DFT results

Q: What does revTPSS give for VCo₂ (P3̄m1) (on the lattice of VCr2)?
A: The DOS(E_F) is 1.554 states/eV per atom, the Fermi-surface average of v_F is 2.013 10⁵ m/s, the spin polarization near the Fermi level is -35.34 % and the maximum local spin moment is 1.284 Bohr magnetons.

Q: What does PBEsol give for rutile WO₂?
A: The DOS(E_F) is 0.239 states/eV per atom.

Task: estimate the LDA result for Ba₂TiNbS₆ (P3̄m1).
Answer: DOS(E_F) 0.110 states/eV per atom

Q: What does PW91 give for ZnPbSeTe (P3m1) (on the lattice of ZnHgSeTe)?
A: The DOS(E_F) is 0.040 states/eV per atom.

Q: What does RPBE give for PtAsCu₆ (Fm3̄m)?
A: The DOS(E_F) is 0.395 states/eV per atom.

Q: What does LDA give for RuWO₅ (Amm2)?
A: The DOS(E_F) is 0.245 states/eV per atom.

Task: estimate the PW91 result for GeSb (Fm-3m).
Answer: DOS(E_F) 0.521 states/eV per atom and Fermi-surface average of v_F 14.16 10⁵ m/s

Task: estimate the r²SCAN+SOC result for Sn₂Ga₂Te₅ (P3̄m1) (remark: doubtful).
Answer: DOS(E_F) 0.487 states/eV per atom

Task: estimate the vdW-DF-cx result for AuAgHg₂ (Pmm2).
Answer: DOS(E_F) 0.334 states/eV per atom

Q: What does PBE+U give for EuZrC4 (C2/m)?
A: The DOS(E_F) is 0.264 states/eV per atom, the spin polarization near the Fermi level is 11.78 % and the maximum local spin moment is 6.571 Bohr magnetons.

Q: What does PBEsol give for HfSiCSn (P3m1)?
A: The DOS(E_F) is 0.680 states/eV per atom.

Task: estimate the PBE result for YGa2 (P6/mmm).
Answer: DOS(E_F) 0.423 states/eV per atom and Fermi-surface average of v_F 6.466 10⁵ m/s

Q: What does PBEsol give for LuAuSn (P6₃mc)?
A: The DOS(E_F) is 0.135 states/eV per atom.

Task: estimate the r²SCAN result for Pr₂CoTiO₆ (Fm3̄m).
Answer: DOS(E_F) 1.804 states/eV per atom, spin polarization near the Fermi level 100 % and maximum local spin moment 2.186 Bohr magnetons

Q: What does SCAN give for NbGe₂ (I4/mmm) (started as MoSi2 type)?
A: The DOS(E_F) is 0.299 states/eV per atom and the Fermi-surface average of v_F is 7.464 10⁵ m/s.

Q: What does r²SCAN give for NiSiN2 (P3m1) (+4.5% shear strain between [11-20] and [0001])?
A: The DOS(E_F) is 0.550 states/eV per atom and the Fermi-surface average of v_F is 2.663 10⁵ m/s.

Task: estimate the WC result for LiGa₂ (P6/mmm).
Answer: DOS(E_F) 0.338 states/eV per atom

Q: What does PBE give for CaGa₅ (F4̄3m)?
A: The DOS(E_F) is 0.596 states/eV per atom.

Task: estimate the PBEsol result for rock salt NbN.
Answer: DOS(E_F) 0.466 states/eV per atom, polycrystalline shear modulus in the Voigt-Reuss-Hill approximation 149.3 GPa, Hill-averaged Young's modulus 390.0 GPa, elastic stiffness c11 728.6 GPa, elastic stiffness c12 139.5 GPa and elastic stiffness c44 91.19 GPa
Experimentally, it has a shear modulus of 165 GPa (Voigt average of elastic constants measured by neutron scattering), a Young's modulus of 360 GPa (cubic, 298 K), a C11 of 608 GPa (295 K, neutron scattering), a C12 of 134 GPa (295 K, neutron scattering) and a C44 of 117 GPa (295 K, neutron scattering).

Task: estimate the r²SCAN result for Au₂ZnSnTe₄ (I4̄2m) (+2.25% shear strain between [110] and [001]).
Answer: DOS(E_F) 0.137 states/eV per atom

Task: estimate the PBE result for CoNiGeSi (P2₁) (-0.5% biaxial strain in the (100) plane).
Answer: DOS(E_F) 0.484 states/eV per atom, energy difference ΔE with respect to the unstrained lattice 0.505 meV atom⁻¹ and average of the two in-plane principal stresses (tension taken as positive) -1.218 GPa

Task: estimate the PBEsol+D3(BJ) result for AlB2-type MgB2 (P6/mmm) (+4.5% uniaxial strain along [1-100]).
Answer: DOS(E_F) 0.228 states/eV per atom, Fermi-surface average of v_F 8.704 10⁵ m/s, energy difference ΔE with respect to the unstrained lattice 23.55 meV atom⁻¹ and uniaxial stress (tension positive) 18.17 GPa

Task: estimate the r²SCAN+SOC result for Pd₂AuAg (C2/m) (at 10 GPa).
Answer: DOS(E_F) 0.502 states/eV per atom and Fermi-surface average of v_F 5.622 10⁵ m/s

Task: estimate the PBEsol result for WCrN2 (P3m1) (remark: doubtful).
Answer: DOS(E_F) 0.506 states/eV per atom